Computed values

Experiment gives TiNiSn (F-43m) a highest zone-centre phonon of 255 cm⁻¹ (Raman spectroscopy). PET-OMat-S+D3(BJ) (machine-learned potential) predicts that half-Heusler TiNiSn (remark: without LO-TO splitting) has a top optical phonon of 260 cm-1.

MACE-MPA-0 (machine-learned potential) predicts that CaNi2Ge2 [I4/mmm] has a volume of 17 Å³/atom.